First-principles data

Within rVV10, MoMn2Al (Fm-3m) is found to have a mean atomic volume of 12.9 Å3/atom.
When unstrained WSe2 (P63/mmc) is measured, the highest zone-centre phonon is 310 cm⁻¹ (resonant Raman scattering). Within rev-vdW-DF2, 2H-WSe$_2$ (under +2.25% shear between [1$\bar{1}$00] and [11$\bar{2}$0]) (remark: without LO-TO splitting) is found to have a highest phonon wavenumber at q = 0 (without LO–TO splitting) of 299 cm⁻¹.
Sc2InYN4 (Cm) was studied in r²SCAN, where its crystallographic density D$_x$ equals 5.764 g/cm3, its average nearest-neighbor distance equals 2.272 Å, its unit-cell edge length a equals 10.83 Å, its lattice parameter b equals 3.297 Å, its c lattice constant equals 5.726 Å and its conventional unit cell angle β equals 99.70 degrees.
Li2Hg2PSb (R3m) was studied in HSE, where its mean atomic volume equals 21.8 Å3/atom.
Al$_2$Pd (Fm$\bar{3}$m) (under +2.25% shear between [110] and [001]) was studied in rSCAN, where its DOS near E$_F$ (about ±0.2 eV) equals 0.368 states/eV per atom, its average Fermi velocity equals 11.00 10⁵ m/s, its E$_{strained}$ − E$_{unstrained}$ equals 0.847 meV per atom and its σ$_{shear}$ equals 0.798 GPa.
Within r2SCAN+D3(BJ)-ATM, ZnSrOTe (P6$_3$mc) (remark: without LO-TO splitting) is found to have a highest phonon wavenumber at q = 0 (without LO–TO splitting) of 590 cm⁻¹.
BaLuF5 (P4/mmm) was studied in r²SCAN, where its mean atomic volume equals 13.7 Å3/atom.
As measured, NbO2F (alloy, Pm-3m) has a band gap of 3.29 eV (UV-vis diffuse reflectance). Within HSE06+D3(BJ), NbO$_2$F (Cc) is found to have a calculated energy gap of 3.91 eV.
Experimentally, unstrained SiC (cubic, F-43m) has a smallest direct gap of 6.0 eV (300 K). Within AM05, 4H-SiC (P63mc) (+3% biaxial strain in the (10-10) plane) is found to have a calculated minimum vertical band gap of 3.051 eV.
Cu3Sn (Pm-3m) was studied in HSE (remark: doubtful: the k-mesh, or the interpolation on it, may be too coarse), where its DOS near E$_F$ (about ±0.2 eV) equals 0.232 states/eV per atom and its average Fermi velocity equals 13.41 10⁵ m/s.
Zn$_2$Mg$_3$Au (Amm2) was studied in DFT-LDA, where its DOS near E$_F$ (about ±0.2 eV) equals 0.228 states/eV per atom, its G$_{VRH}$ equals 46.56 GPa, its Young's modulus E in the Hill approximation equals 117.7 GPa, its ν (Hill average) equals 0.264, its longitudinal sound velocity v$_l$ (polycrystalline) equals 4.613 km s⁻¹ and its shear sound speed (polycrystalline) equals 2.611 km s⁻¹.
Ni$_5$SbTe$_2$ (I4/mmm) (under 4 GPa) was studied in r2SCAN+rVV10, where its DOS near E$_F$ (about ±0.2 eV) equals 0.663 states/eV per atom.
Experiment gives BiLiF4 (I41/a) a volume of 13.25 Å³/atom (diffraction). BiLiF$_4$ (I4$_1$/amd) was studied in HSE12s, where its mean atomic volume equals 13.2 Å3/atom.
InCdTi$_{10}$ (C2/m) was studied in optPBE-vdW, where its mean atomic volume equals 17.9 Å3/atom.
GaIn$_3$SeS$_3$ (Pm) (under biaxial strain of -2% in the (001) plane) was studied in HISS+SOC, where its calculated energy gap equals 2.94 eV.
Within TASK, SnSrF$_6$ (Fm$\bar{3}$m) (remark: doubtful) is found to have a harmonic average of the effective mass of holes over crystal directions of 7.394 m_0.
Within SevenNet-0 (machine-learned potential), CuPt$_2$Co (P4/mmm) (remark: without LO-TO splitting) is found to have a highest phonon wavenumber at q = 0 (without LO–TO splitting) of 191 cm⁻¹.
Cd3In2GaP3Se3 (Cm) was studied in HISS, where its longitudinal sound velocity v$_l$ (polycrystalline) equals 4.536 km s⁻¹, its shear sound speed (polycrystalline) equals 2.401 km s⁻¹ and its Debye temperature from elastic wave velocities equals 271.0 K.
Within HSE, Al$_2$PtNi (P4/mmm) (uniaxially strained by -1.6% along [001]) is found to have a calculated energy gap of 0.00 eV.
Within r2SCAN+D3(BJ), HfTe2 (R-3m) (remark: doubtful) is found to have a c lattice constant of 41.17 Å.
Within PBEsol+DMFT, MnPtF6 (R-3) (+1% uniaxial strain along [11-20]) is found to have a maximum dynamically screened moment of a d shell in the paramagnetic state of 4.881 μB and a maximum instantaneous local moment of a d shell of 4.893 μB.
FeLiCl$_4$ (I$\bar{4}$) was studied in HSE (remark: doubtful: it relaxed to a cell whose proportions differ from the given one's by over 8%), where its lowest zone-center optical phonon frequency (negative if imaginary) equals 44.25 cm⁻¹.
Within GGA-PBEsol, TaAs$_2$ (P6$_4$22) (remark: doubtful) is found to have a DOS near E$_F$ (about ±0.2 eV) of 0.501 states/eV per atom.
Within r²SCAN, Cd$_6$SeS$_5$ (P$\bar{6}$2m) is found to have a CBM effective mass of 0.12 m_0.
BaSe$_2$O$_6$ (R3) was studied in HSE06+D3(BJ), where its CBM effective mass equals 1.68 m_0.
GeAsSe (Pnna) (+3% biaxial strain in the (001) plane, other dimensions held) was studied in rVV10, where its calculated energy gap equals 0.85 eV.
Cu$_2$W$_3$ (I4/mmm) was studied in HSE (remark: without LO-TO splitting), where its highest phonon wavenumber at q = 0 (without LO–TO splitting) equals 211 cm⁻¹.
SnTiS$_4$ (P3m1) (under biaxial strain of -3% in the (0001) plane) was studied in PET-OMat-S+D3(BJ) (machine-learned potential), where its lowest zone-center optical phonon frequency (negative if imaginary) equals 20.90 cm⁻¹.
NiIrSr$_2$ (R3m) was studied in vdW-DF2, where its DOS near E$_F$ (about ±0.2 eV) equals 1.465 states/eV per atom and its average Fermi velocity equals 1.879 10⁵ m/s.
Within GGA-PBEsol, Pb$_3$NbZr$_2$Mg$_6$ (C2/m) (remark: without LO-TO splitting) is found to have a highest phonon wavenumber at q = 0 (without LO–TO splitting) of 281 cm⁻¹.
Rb4AuBr3 (Cmmm) (on the lattice of Cs4AuBr3) was studied in LDA (VWN), where its calculated energy gap equals 3.03 eV.
Ta3Cr (P4/mmm) (-2% biaxial strain in the (100) plane) was studied in HSE, where its lowest zone-center optical phonon frequency (negative if imaginary) equals 68.40 cm⁻¹.